Calculated properties

Formula  Space group  Method  Mean atomic volume [Å3/atom]  experiment
RbSrAu2Sb2  P-3m1  r²SCAN+rVV10  31  -
AcSbTe3Se  P4mm  r²SCAN+rVV10  31  -
MgTa2O3N2  Cmcm  r²SCAN  13  -
xenotime-type lanthanum phosphate  -  r²SCAN  14  LaPO4 (P21/c): volume = 12.74 Å³/atom (diffraction)
LiSrP  P4/nmm  r²SCAN+rVV10  22  -
Hg2Mo3Te3  P-6m2  r²SCAN+rVV10  28  -
Li5Pt6P6  Im-3m  GGA-PBEsol  15  -
GaSiS  R-3m  r²SCAN+rVV10  21  -
Na2Ca(CO3)2  P1  r²SCAN  12  Na2Ca(CO3)2 (Pbca): volume = 12.20 Å³/atom (296 K, diffraction)
Li2AgGe2  I4_1/amd  r²SCAN  17  -
rubidium metatitanate (Rb2TiO3)  Cmce  r²SCAN+rVV10  19  -
Mg2Te3O8  C2/c  HSE  15  -
phosphorus triiodide (PI3)  P6_3  r²SCAN+rVV10  39  -
LiPHF5  P4/n  r²SCAN  13  -
dysprosium oxytelluride (Dy2O2Te)  C2/c  r²SCAN  19  Dy2O2Te (I4/mmm): volume = 19.09 Å³/atom (diffraction)
HfMnB4  Cmmm  GGA-PBE  9  -
Lu3YOs2  P4/mmm  r²SCAN  23  -
GaPSeS3  P2_1/c  r²SCAN+rVV10  24  -
ordered Na0.5Li0.5Cl  P4/mmm  r²SCAN+rVV10  19  -
Li3Cu2Be  P-3m1  r²SCAN  12  -
calcite-type gallium borate  -  HSE  9  volume = 8.53 Å³/atom (100 K, diffraction)
BaSrPb  Pmc2_1  r²SCAN+rVV10  41  -
AlSF  P-6m2  GGA-PBE  17  -
SrPb(CO3)2  R3m  r²SCAN  13  -
Na2Tl  P-3m1  r²SCAN  28  Na2Tl (C2221): volume = 30.14 Å³/atom (diffraction)
La3Si2As2  R-3m  r²SCAN+rVV10  26  -
strontium digallide (SrGa2)  I4_1/amd  r²SCAN  25  -
RaGaGeH  P3m1  r²SCAN  23  -
manganese disulfide (MnS2)  Pnnm  r²SCAN+rVV10  18  MnS2 (Pa-3): volume = 18.76 Å³/atom (diffraction)
LiZrPtAl  F-43m  r²SCAN  16  -
Sr2PtH4  I4/mmm  r²SCAN  15  -
Er2Ge2O7  C2/m  r²SCAN  14  Er2Ge2O7 (P41212): volume = 12.88 Å³/atom (diffraction)